First-principles data

Q: What does PET-OMAD-S (machine-learned potential) give for CdO (cadmium(II) oxide) [Pm-3n] (remark: without LO-TO splitting)?
A: The highest-frequency Γ mode without LO–TO splitting is 539 cm^-1.
Experiment gives CdO (rocksalt, Fm-3m) a highest zone-centre phonon of 262 cm⁻¹ (infrared measurements).

Task: estimate the SOGGA11 result for MgTiPtZn [F-43m].
Answer: average volume per atom 16.2 A^3/atom

Task: estimate the PET-OMat-S (machine-learned potential) result for Mn2AlPb [I4mm].
Answer: bulk elastic modulus 48 GPa

Task: estimate the LDA result for Ti3Nb3Pt2 intermetallic [Pmm2].
Answer: average volume per atom 16.0 A^3/atom

Q: What does HISS give for V2SSe2Te [P3m1]?
A: The calculated band gap E_g is 0.00 eV.

Task: estimate the PBEsol result for Ba2Fe2Rh2SbAs3 [C2].
Answer: lowest zone-center optical phonon frequency (negative if imaginary) 66.40 cm^-1

Q: What does PET-MAD-S 1.6 (machine-learned potential) give for InGa3PSb2As [Pmm2]?
A: The average volume per atom is 26.5 A^3/atom.

Task: estimate the MACE-MPA-0 (machine-learned potential) result for Pb2SnSe2Te [P3m1].
Answer: average volume per atom 31.1 A^3/atom